Task: estimate the G0W0 with the Bethe-Salpeter equation (from r²SCAN) result for CsAs4O6Cl [P6/mmm] (remark: estimated for the indirect exciton, with the direct one at 5.14 eV).
Answer: calculated optical gap E_opt from G_0W_0 plus the Bethe-Salpeter equation 5.05 eV

Task: estimate the G0W0 with the Bethe-Salpeter equation (from r²SCAN) result for CdZnS4C4N4 [C2].
Answer: calculated optical gap E_opt from G_0W_0 plus the Bethe-Salpeter equation 4.61 eV, lowest direct exciton energy (G0W0+BSE) 4.61 eV and calculated binding energy of the exciton associated with the optical gap 2.22 eV

Q: What does G0W0 with the Bethe-Salpeter equation (from r²SCAN) give for β-Na3PS4?
A: The calculated optical gap E_opt from G_0W_0 plus the Bethe-Salpeter equation is 3.92 eV, the lowest direct exciton energy (G0W0+BSE) is 3.92 eV and the lowest singlet exciton binding energy based on G0W0 quasiparticle energies is 0.46 eV.
In experiments on Na3PS4 (P-421c), the band gap is 4.05 eV (powder, UV-vis diffuse reflectance).

Q: What does G0W0 with the Bethe-Salpeter equation (from r²SCAN) give for Na2TaSbO6 [P21/m]?
A: The calculated optical gap E_opt from G_0W_0 plus the Bethe-Salpeter equation is 4.53 eV, the lowest direct exciton energy (G0W0+BSE) is 4.57 eV and the calculated binding energy of the exciton associated with the optical gap is 0.40 eV.

Q: What does G0W0 with the Bethe-Salpeter equation (from r²SCAN) give for Mo2BiCsO8 [P-3m1]?
A: The calculated optical gap E_opt from G_0W_0 plus the Bethe-Salpeter equation is 4.30 eV, the lowest direct exciton energy (G0W0+BSE) is 4.36 eV and the calculated binding energy of the exciton associated with the optical gap is 1.37 eV.

Q: What does G0W0 with the Wannier-Mott model (from r²SCAN) give for InTlCl2 [P21/m] (remark: with the Wannier-Mott model standing in for that equation, estimated for the indirect exciton, with the direct one at 2.96 eV)?
A: The calculated optical gap E_opt from G_0W_0 plus the Bethe-Salpeter equation is 2.83 eV.

Task: estimate the G0W0 with the Bethe-Salpeter equation (from r²SCAN) result for Mo2AlKO8 [P-3m1].
Answer: calculated optical gap E_opt from G_0W_0 plus the Bethe-Salpeter equation 4.45 eV, lowest direct exciton energy (G0W0+BSE) 4.46 eV and calculated binding energy of the exciton associated with the optical gap 2.33 eV

Q: What does G0W0 with the Bethe-Salpeter equation (from r²SCAN) give for LaSrNaBr6 [P3]?
A: The calculated optical gap E_opt from G_0W_0 plus the Bethe-Salpeter equation is 5.87 eV, the lowest direct exciton energy (G0W0+BSE) is 5.94 eV and the calculated binding energy of the exciton associated with the optical gap is 0.83 eV.

Task: estimate the G0W0 with the Bethe-Salpeter equation (from r²SCAN) result for TiNa2Se2S [Imm2] (remark: estimated for the indirect exciton, with the direct one at 2.08 eV).
Answer: calculated optical gap E_opt from G_0W_0 plus the Bethe-Salpeter equation 1.98 eV

Task: estimate the G0W0 with the Bethe-Salpeter equation (from r²SCAN) result for LiKBr2 [Fd-3m].
Answer: calculated optical gap E_opt from G_0W_0 plus the Bethe-Salpeter equation 6.63 eV, lowest direct exciton energy (G0W0+BSE) 6.63 eV and calculated binding energy of the exciton associated with the optical gap 0.67 eV

Task: estimate the G0W0 with the Bethe-Salpeter equation (from r²SCAN) result for AgBa2RbO4 [I4/mmm].
Answer: calculated optical gap E_opt from G_0W_0 plus the Bethe-Salpeter equation 2.54 eV, lowest direct exciton energy (G0W0+BSE) 2.54 eV and lowest singlet exciton binding energy based on G0W0 quasiparticle energies 1.22 eV

Task: estimate the G0W0 with the Bethe-Salpeter equation (from r²SCAN) result for CsF3 [R-3m].
Answer: calculated optical gap E_opt from G_0W_0 plus the Bethe-Salpeter equation 1.84 eV, lowest direct exciton energy (G0W0+BSE) 1.90 eV and calculated binding energy of the exciton associated with the optical gap 4.57 eV

Task: estimate the G0W0 with the Bethe-Salpeter equation (from r²SCAN) result for Na2TeO3 [P21/c].
Answer: calculated optical gap E_opt from G_0W_0 plus the Bethe-Salpeter equation 4.77 eV, lowest direct exciton energy (G0W0+BSE) 4.82 eV and calculated binding energy of the exciton associated with the optical gap 0.67 eV

Q: What does G0W0 with the Bethe-Salpeter equation (from r²SCAN) give for GeH2·NH3·H2O [P21]?
A: The calculated optical gap E_opt from G_0W_0 plus the Bethe-Salpeter equation is 3.82 eV, the lowest direct exciton energy (G0W0+BSE) is 3.84 eV and the calculated binding energy of the exciton associated with the optical gap is 1.11 eV.

Task: estimate the G0W0 with the Bethe-Salpeter equation (from r²SCAN) result for AgC4N3 [R-3c].
Answer: calculated optical gap E_opt from G_0W_0 plus the Bethe-Salpeter equation 3.60 eV, lowest direct exciton energy (G0W0+BSE) 3.60 eV and calculated binding energy of the exciton associated with the optical gap 1.15 eV

Q: What does G0W0 with the Wannier-Mott model (from r²SCAN) give for GaYS2 [R3m] (remark: estimated for the indirect exciton, with the direct one at 3.08 eV, and with the binding by the Wannier-Mott model)?
A: The calculated optical gap E_opt from G_0W_0 plus the Bethe-Salpeter equation is 2.08 eV.

Task: estimate the G0W0 with the Bethe-Salpeter equation (from r²SCAN) result for SrGeO3 [P-1] (remark: estimated for the indirect exciton, with the direct one at 5.88 eV).
Answer: calculated optical gap E_opt from G_0W_0 plus the Bethe-Salpeter equation 5.75 eV
Measurements on SrGeO3 (cubic perovskite, Pm-3m) find a band gap of 2.7 eV.

Task: estimate the G0W0 with the Bethe-Salpeter equation (from r²SCAN) result for Sc2Ge2O7 [Fd-3m] (remark: estimated for the indirect exciton, with the direct one at 5.67 eV).
Answer: calculated optical gap E_opt from G_0W_0 plus the Bethe-Salpeter equation 5.57 eV

Task: estimate the G0W0 with the Bethe-Salpeter equation (from r²SCAN) result for SnBaLi2S4 [I-42m].
Answer: calculated optical gap E_opt from G_0W_0 plus the Bethe-Salpeter equation 3.97 eV, lowest direct exciton energy (G0W0+BSE) 3.97 eV and calculated binding energy of the exciton associated with the optical gap 0.37 eV
As measured, it has a band gap of 3.07 eV (tetragonal).

Task: estimate the G0W0 with the Bethe-Salpeter equation (from r²SCAN) result for RbK(IO3)2 [R3].
Answer: calculated optical gap E_opt from G_0W_0 plus the Bethe-Salpeter equation 5.25 eV, lowest direct exciton energy (G0W0+BSE) 5.28 eV and calculated binding energy of the exciton associated with the optical gap 1.74 eV